DFT results

crystal  symmetry  system  theory  remark  result  experiment
LaScO3  P3m1  -  DFT (PBE)  -  static dielectric constant 26  LaScO3 (Pnma): static permittivity 30 (298 K)
HfTi2SiO8  Pmm2  -  GW (G0W0@PBE)  -  calculated band gap 3.7 eV  -
cubic K3Sb  Fm-3m  at 0.5 GPa  MACE-MPA-0 (machine-learned potential)  -  volume 36 Å³/atom  K3Sb (Fm-3m) at ambient pressure: volume 38.29 Å³/atom (diffraction)
LaCuOS  P4/nmm  ε = +3% along [110], all other strain components zero  WC  -  calculated band gap 1.5 eV  unstrained LaCuOS (P4/nmm): band gap 3.1 eV (298 K)
NaLiClI  R3m  -  CHGNet 0.3.0 (machine-learned potential)  -  volume 25 Å³/atom  -
ScIn2AlO6  R3  R3 order with 58% unlike pairs  DFT (PBEsol)  -  volume 11 Å³/atom  -
BN  -  sheet  WC  -  ionization potential 5.9 eV  -
CaCoNiP2  I-4m2  -  AM05  -  magnetic moment 0.1 μB/atom  -
SrCaV2O6  P4/mmm  -  DFT (PBE)  -  formation energy -2.7 eV/atom  -
GeBi4Te7  P-3m1  uniaxial [1-100] strain of -2.25%  rVV10  without LO-TO splitting  highest zone-center phonon 141 cm-1  -
CdI2-type RhTe2  -  +1.2% biaxial strain parallel to (0001)  DFT (PBE)  without LO-TO splitting  highest zone-center phonon 179 cm-1  -
delafossite CuInO2  -  -  LDA (VWN)  -  calculated band gap 0.2 eV  -
Sr2ZrRuO6  P4/mmm  -  SCAN  doubtful  magnetic moment 0.0 μB/atom  -
Sc2InGaO6  P-3m1  -1% biaxial strain parallel to (0001)  DFT (LDA)  -  volume 12 Å³/atom  -
TiHf2O6  C222  -  optB88-vdW  without LO-TO splitting  highest zone-center phonon 966 cm-1  -
ZrNbCN  P4/mmm  uniaxial [001] strain of -0.5%  DFT (r2SCAN)  -  density of states within about 0.2 eV of the Fermi level 0.356 states/eV per atom; mean Fermi velocity 8.066 10⁵ m/s; energy relative to the unstrained cell 0.661 meV/atom; uniaxial stress, positive in tension -3.300 GPa  -